compound, symmetry, system, functional, remark, result, experiment
SnGe, P63mc, -0.5% uniaxial strain along [0001], r²SCAN, -, mean transverse strain 0.076 %, -
In5GaSb6, P31m, -, PET-MAD-S 1.6 (machine-learned potential), -, shear modulus (Hill average) 21.68 GPa; Young's modulus (Hill average) 55.81 GPa; elastic constant C11 75.25 GPa; elastic constant C12 31.27 GPa; elastic constant C13 22.90 GPa; elastic constant C33 88.19 GPa, -
Al2SSe2, Cm, -, LDA, doubtful: it includes the strain energy of another functional's geometry, formation energy -0.91 eV per atom, -
Ba2SeS2, C2/m, -, AFQMC, -, cohesive energy 4.351 eV/atom, -
Cu8PdPt, P4/m, -, PBEsol, -, formation energy -0.08 eV per atom, -
TiNbC, R-3m, -, PBEsol, without LO-TO splitting, highest zone-center phonon frequency 671 cm⁻¹, -
MgZn2Ga2O6, R3m, -, SevenNet-l3i5 (machine-learned potential), -, volume 11.5 Å³ per atom, -
LiBeAs, P63mc, -, AM05, -, formation energy -0.44 eV per atom, -
ordered Mg0.25Cd0.75Se0.25Te0.75, Pmm2, +1% uniaxial strain along [010], PBE0-1/3, -, theoretical smallest direct gap 2.935 eV, -
ScAg2In, Fm-3m, -, r²SCAN, -, volume 19.1 Å³ per atom, volume 18.97 Å³/atom (diffraction)
TaRu3RhAl3, Amm2, -, MACE-MPA-0 (machine-learned potential), -, volume 14.2 Å³ per atom, -
Ru5Ga, Cmmm, -, MACE-MPA-0 (machine-learned potential), -, formation energy 0.03 eV per atom, -